Q: What does hybrid DFT (HSE06) give for MgGeN₂ (P3m1)?
A: The theoretical E_g (direct) is 1.270 eV.
When MgGeN2 (Pna21) is measured, the band gap is 4.28 eV (film, optical transmittance).

Q: What does DFT (r2SCAN) give for GeSi₇ (Pm) (under uniaxial strain of +1.2% in the [001] direction)?
A: The theoretical E_g (direct) is 0.647 eV.